Calculated properties

LuS2 (P21/c, No. 14)
functional: DFT-PBEsol
heat of formation: -1.7 eV atom⁻¹

Pb3GeO (Pm-3m, No. 221)
functional: AM05
remark: doubtful: it includes the strain energy of another functional's geometry
heat of formation: -0.2 eV atom⁻¹

BeAg2GeS4 (I-4, No. 82)
functional: MS2
remark: doubtful: it includes the strain energy of another functional's geometry
heat of formation: -0.5 eV atom⁻¹

Ru2NiAl2 (I4mm, No. 107)
functional: DFT-PBEsol
heat of formation: -0.4 eV atom⁻¹

Ag2CdSiSTe3 (P1, No. 1), P1 order with 50% unlike pairs
functional: DFT-HSE06
heat of formation: -0.3 eV atom⁻¹

V3Ag (Pm-3m, No. 221)
functional: DFT-PBEsol
heat of formation: 0.3 eV atom⁻¹

Tl2AgSb (Amm2, No. 38)
functional: DFT (LDA)
remark: doubtful: it includes the strain energy of another functional's geometry
heat of formation: 0.1 eV atom⁻¹

B8N3As4Sb (P3m1, No. 156)
functional: DFT-PBEsol
heat of formation: 0.3 eV atom⁻¹

Co4IrNiAl6 (P4mm, No. 99)
functional: DFT-r2SCAN
remark: doubtful
heat of formation: -0.7 eV atom⁻¹

InGa6N3As4 (R3m, No. 160)
functional: SevenNet-l3i5 (machine-learned potential)
heat of formation: -0.1 eV atom⁻¹

ZrS (F-43m, No. 216)
functional: MS0
heat of formation: -1.0 eV atom⁻¹

ordered Hf0.5Ti0.5O2 (P4/nmm, No. 129)
functional: DFT-r2SCAN
heat of formation: -3.4 eV atom⁻¹
experimental value: HfTiO4 (orthorhombic alpha-PbO2 type, disordered, Pbcn): formation enthalpy = -2034 kJ/mol (powder, 298 K, oxide-melt solution calorimetry with tabulated oxide enthalpies)